{"formula": "VWSeTe3", "sg": "#156", "xc": "DFT-PBE", "remark": "doubtful: it includes the strain energy of another functional's geometry", "energy of formation [eV per atom]": -0.31}
{"formula": "rutile (titanium dioxide)", "xc": "DFT-r2SCAN", "energy of formation [eV per atom]": -3.32, "experiment": "formation enthalpy = -943.9 kJ/mol, or -3.261 eV/atom (298 K, CODATA review of thermochemical data)"}
{"formula": "TaTi2HfO8", "sg": "#65", "xc": "DFT-PBE", "remark": "doubtful: it includes the strain energy of another functional's geometry", "energy of formation [eV per atom]": -3.03}
{"formula": "SnMgSeTe", "sg": "#46", "xc": "DFT (LDA)", "remark": "doubtful: it includes the strain energy of another functional's geometry", "energy of formation [eV per atom]": -0.53}
{"formula": "ordered Hf0.75Ti0.25O2", "sg": "#38", "xc": "DFT-r2SCAN", "energy of formation [eV per atom]": -3.70}
{"formula": "Si3P4", "sg": "#173", "xc": "revPBE+D3(BJ)", "remark": "doubtful: it includes the strain energy of another functional's geometry", "energy of formation [eV per atom]": 0.13}
{"formula": "BaSrNiSbO6", "sg": "F-43m", "xc": "DFT-PBEsol", "energy of formation [eV per atom]": -1.96}
{"formula": "MnCoNi6", "sg": "P4/mmm", "xc": "LAK", "remark": "doubtful: it includes the strain energy of another functional's geometry", "energy of formation [eV per atom]": -0.07}